- tetragonal strontium aluminum oxide Sr3Al2O6 (I4/mmm), +1.2% biaxial strain in the (100) plane: DFT (LDA) orientationally averaged effective hole mass (harmonic average) 1.062 m₀
- triclinic C2F6Hg2O6S2 (P-1), at 3 GPa: r2SCAN+D3(BJ) (remark: doubtful) orientationally averaged effective hole mass (harmonic average) 5.828 m₀
- cubic Ge3Cl8 (F-43c): r2SCAN+D3(BJ) (remark: doubtful) orientationally averaged effective hole mass (harmonic average) 4.976 m₀
- orthorhombic C6H13ClN2 (Cmc2_1): r2SCAN+D3(BJ) (remark: doubtful: two programs disagree under rVV10) lattice constant a 7.086 angstrom; vs measured: a = 7.368, b = 10.076, c = 10.227 Å (295 K, diffraction, on the paper's own axes)